DFT results

r²SCAN+U run on Rb2LiCoF6 in R-3m finished: density = 4.15 g/cm3, decomposition energy (negative if stable) = -16 meV atom⁻¹
r²SCAN+U run on Ca2HfO6V in No. 14 finished: total magnetic moment per atom = 0.10 μB/atom
r²SCAN run on LiO6Si2Ti in No. 15 finished: total magnetic moment per atom = 0.10 μB/atom
r²SCAN+rVV10 run on Fe2KS3 in No. 63 finished: heat of formation = -0.90 eV/atom
the learned potential PET-MAD (on structures that it relaxed and DFT didn't) run on Li7Ag5S6 in P1, ion: Ag, by: vacancy finished: vacancy-mediated Ag migration barrier (MLIP) = 0.18 eV, 3D percolation barrier for silver vacancy hopping, computed with a machine-learning force field (MLFF) = 0.29 eV
r²SCAN+U+rVV10 run on CrCsF5Sr in No. 139 finished: density = 4.60 g/cm3, decomposition energy (negative if stable) = 169 meV atom⁻¹
r²SCAN run on Cu2ZnZr in No. 225 finished: V/N = 14.6 A^3/atom [measured: volume 14.75 Å³/atom (diffraction)]
r²SCAN+rVV10 run on F3Hg3O2Tl in No. 5 finished: heat of formation = -1.17 eV/atom